Computed values

r2SCAN meta-GGA run on Mo2PtRh (Cmmm) finished: mass density = 13.73 g/cm³, mean nearest-neighbour distance = 2.712 angstrom, cell parameter a = 5.425 angstrom, cell parameter along the b axis = 8.052 angstrom, c-axis length = 2.713 angstrom, mean Pt-site bond distance (CN = 12) = 2.758 angstrom
DFT (PBEsol) run on TiCu₃In₂ (P4/mmm) finished: mass density = 8.360 g/cm³, mean nearest-neighbour distance = 2.702 angstrom, cell parameter a = 3.043 angstrom, c-axis length = 10.04 angstrom, d_avg (Cu site to first-shell neighbours) = 2.844 angstrom
DFT (PBEsol) run on CsKAsF6 (P3m1) finished: mass density = 3.657 g/cm³, mean nearest-neighbour distance = 2.125 angstrom, cell parameter a = 5.957 angstrom, mean As-site bond distance (CN = 6) = 1.904 angstrom
r²SCAN+rVV10 run on SnCdSe₂ (P6₃mc) finished: mass density = 5.298 g/cm³, mean nearest-neighbour distance = 2.656 angstrom, cell parameter a = 4.165 angstrom, c-axis length = 16.23 angstrom, mean Cd-site bond distance (CN = 3) = 2.554 angstrom
r2SCAN meta-GGA run on Ga₄Al₂Sb₃As₃ (P4̄m2) finished: mass density = 4.942 g/cm³, mean nearest-neighbour distance = 2.530 angstrom, cell parameter a = 4.184 angstrom, c-axis length = 17.72 angstrom, mean Sb-site bond distance (CN = 4) = 2.622 angstrom
r2SCAN meta-GGA run on MoPb2 (I4/mcm) finished: mass density = 12.42 g/cm³, mean nearest-neighbour distance = 2.912 angstrom, cell parameter a = 7.042 angstrom, c-axis length = 5.503 angstrom, mean bond length at the Pb site for 15-fold coordination = 3.392 angstrom
r2SCAN meta-GGA run on Al3BSb4 (Amm2) finished: mass density = 4.522 g/cm³, mean nearest-neighbour distance = 2.492 angstrom, cell parameter a = 4.196 angstrom, cell parameter along the b axis = 8.446 angstrom, c-axis length = 11.99 angstrom, d_avg (Sb site to first-shell neighbours) = 2.548 angstrom
r2SCAN meta-GGA run on Pd₂CuZn (C2/m) finished: mass density = 10.28 g/cm³, mean nearest-neighbour distance = 2.608 angstrom, cell parameter a = 8.453 angstrom, cell parameter along the b axis = 2.796 angstrom, c-axis length = 4.767 angstrom, lattice parameter β (conventional cell) = 101.5 degrees
HSE06 hybrid DFT run on RbLi₂ScP₂ (P3̄m1) finished: mass density = 2.757 g/cm³, mean nearest-neighbour distance = 2.645 angstrom, cell parameter a = 4.134 angstrom, c-axis length = 8.392 angstrom, mean P-site bond distance (CN = 3) = 2.393 angstrom
r2SCAN meta-GGA run on CuIn₄P₄Se (R3m) finished: mass density = 4.889 g/cm³, mean nearest-neighbour distance = 2.477 angstrom, cell parameter a = 4.139 angstrom, c-axis length = 49.84 angstrom, mean Cu-site bond distance (CN = 4) = 2.411 angstrom
r2SCAN meta-GGA run on Mg2SrS3 (P-3m1) finished: mass density = 3.119 g/cm³, mean nearest-neighbour distance = 2.697 angstrom, cell parameter a = 3.871 angstrom, c-axis length = 9.536 angstrom, mean Mg-site bond distance (CN = 6) = 2.659 angstrom
DFT (PBEsol) run on HgAsOSe (C2) finished: mass density = 7.361 g/cm³, mean nearest-neighbour distance = 2.192 angstrom, cell parameter a = 5.668 angstrom, cell parameter along the b axis = 5.386 angstrom, c-axis length = 11.23 angstrom, lattice parameter β (conventional cell) = 102.9 degrees
r2SCAN meta-GGA run on ZrPdCuSn (F-43m) finished: mass density = 9.153 g/cm³, mean nearest-neighbour distance = 2.818 angstrom, cell parameter a = 6.508 angstrom, mean Zr-site bond distance (CN = 8) = 2.818 angstrom
r2SCAN meta-GGA run on NbNiSi (P4/nmm) finished: mass density = 7.378 g/cm³, mean nearest-neighbour distance = 2.413 angstrom, cell parameter a = 3.552 angstrom, c-axis length = 6.409 angstrom, mean Nb-site bond distance (CN = 9) = 2.766 angstrom
HSE06 hybrid DFT run on Pb₂CdTeO₆ (Fm3̄m) finished: mass density = 8.860 g/cm³, mean nearest-neighbour distance = 2.140 angstrom, cell parameter a = 8.255 angstrom, mean Pb-site bond distance (CN = 12) = 2.923 angstrom; vs expt.: Pb2CdTeO6 (monoclinic): density 8.932 g/cm³ (calculated from X-ray cell)
DFT (PBEsol) run on CaRhSi₅ (P4/mmm) finished: mass density = 4.125 g/cm³, mean nearest-neighbour distance = 2.577 angstrom, cell parameter a = 4.148 angstrom, c-axis length = 6.631 angstrom, d_avg (Si site to first-shell neighbours) = 2.821 angstrom
HSE06 hybrid DFT run on SrCa₂Cd₃O₆ (C2/m) finished: mass density = 5.990 g/cm³, mean nearest-neighbour distance = 2.329 angstrom, cell parameter a = 5.827 angstrom, cell parameter along the b axis = 10.29 angstrom, c-axis length = 5.861 angstrom, lattice parameter β (conventional cell) = 108.5 degrees
DFT (PBEsol) run on Sr2STe (R-3m) finished: mass density = 4.481 g/cm³, mean nearest-neighbour distance = 3.095 angstrom, cell parameter a = 4.428 angstrom, c-axis length = 21.93 angstrom, mean Sr-site bond distance (CN = 6) = 3.146 angstrom
r2SCAN meta-GGA run on In₄Al₃P₂Sb₅ (R3m) finished: mass density = 4.803 g/cm³, mean nearest-neighbour distance = 2.631 angstrom, cell parameter a = 4.382 angstrom, c-axis length = 75.53 angstrom, mean P-site bond distance (CN = 4) = 2.584 angstrom
r2SCAN meta-GGA run on ZrCuNi₃Ga (R3m) finished: mass density = 8.556 g/cm³, mean nearest-neighbour distance = 2.498 angstrom, cell parameter a = 4.829 angstrom, c-axis length = 11.55 angstrom, mean bond length at the Ni site for 6-fold coordination = 2.402 angstrom, mean bond length at the Cu site for 6-fold coordination = 2.376 angstrom
r2SCAN meta-GGA run on InSc₃Ag₂ (P4/mmm) finished: mass density = 6.206 g/cm³, mean nearest-neighbour distance = 2.970 angstrom, cell parameter a = 3.441 angstrom, c-axis length = 10.52 angstrom, mean In-site bond distance (CN = 14) = 3.249 angstrom
r²SCAN+D3(BJ) run on SbN₂SeS (C2/m) finished: mass density = 3.596 g/cm³, mean nearest-neighbour distance = 2.038 angstrom, cell parameter a = 19.90 angstrom, cell parameter along the b axis = 3.758 angstrom, c-axis length = 6.559 angstrom, lattice parameter β (conventional cell) = 100.9 degrees
r2SCAN meta-GGA run on Lu₃GeS₂ (P3̄m1) finished: mass density = 8.714 g/cm³, mean nearest-neighbour distance = 2.730 angstrom, cell parameter a = 3.923 angstrom, c-axis length = 9.461 angstrom, mean Lu-site bond distance (CN = 6) = 2.760 angstrom
r2SCAN meta-GGA run on Cs₄TlI₄Cl (I4) finished: mass density = 3.965 g/cm³, mean nearest-neighbour distance = 3.429 angstrom, cell parameter a = 11.77 angstrom, c-axis length = 7.730 angstrom, avg. NN distance (Cl) = 2.991 angstrom, avg. NN distance (I) = 3.558 angstrom
r2SCAN meta-GGA run on CsScW₂O₈ (P3̄m1) finished: mass density = 4.653 g/cm³, mean nearest-neighbour distance = 1.920 angstrom, cell parameter a = 5.858 angstrom, c-axis length = 8.089 angstrom, mean Sc-site bond distance (CN = 6) = 2.088 angstrom
r2SCAN meta-GGA run on HfTi2Ru3 (P4/mmm) finished: mass density = 10.49 g/cm³, mean nearest-neighbour distance = 2.690 angstrom, cell parameter a = 3.124 angstrom, c-axis length = 9.367 angstrom, mean Hf-site bond distance (CN = 14) = 2.923 angstrom
r2SCAN meta-GGA run on Rb₂SnCl₄Br₂ (I4/mmm) finished: mass density = 3.502 g/cm³, mean nearest-neighbour distance = 2.760 angstrom, cell parameter a = 7.350 angstrom, c-axis length = 10.38 angstrom, mean Sn-site bond distance (CN = 6) = 2.506 angstrom
r2SCAN meta-GGA run on InB₃As₄ (Cm) finished: mass density = 5.481 g/cm³, mean nearest-neighbour distance = 2.138 angstrom, cell parameter a = 12.01 angstrom, cell parameter along the b axis = 3.570 angstrom, c-axis length = 6.399 angstrom, lattice parameter β (conventional cell) = 99.21 degrees
r2SCAN meta-GGA run on pyrite-type GeN₂ finished: mass density = 6.509 g/cm³, mean nearest-neighbour distance = 1.641 angstrom, cell parameter a = 4.683 angstrom, mean Ge-site bond distance (CN = 6) = 2.011 angstrom; vs expt.: a = 4.67 Å
DFT (PBEsol) run on V6Mo3Mn2Cr (Cmmm) finished: mass density = 8.132 g/cm³, mean nearest-neighbour distance = 2.531 angstrom, cell parameter a = 4.175 angstrom, cell parameter along the b axis = 12.51 angstrom, c-axis length = 5.907 angstrom, mean bond length at the Cr site for 8-fold coordination = 2.520 angstrom
r2SCAN meta-GGA run on TiCo2Ga (Fm-3m), +4.5% biaxial strain in the (001) plane finished: mass density = 7.692 g/cm³, mean nearest-neighbour distance = 2.550 angstrom, shortest Co–neighbor distance in the first coordination shell = 2.550 angstrom, longest Co bond length in the first coordination shell = 2.550 angstrom, εzz (z normal to the (001) plane) = -4.181 %
HSE06 hybrid DFT run on CTAS (Ca₃Al₃Si₂TaO₁₄) finished: mass density = 4.006 g/cm³, mean nearest-neighbour distance = 1.790 angstrom, cell parameter a = 8.033 angstrom, c-axis length = 4.913 angstrom, mean bond length at the Al site for 4-fold coordination = 1.769 angstrom; vs expt.: density 4.04 g/cm³ (langasite type, single crystal, 298 K)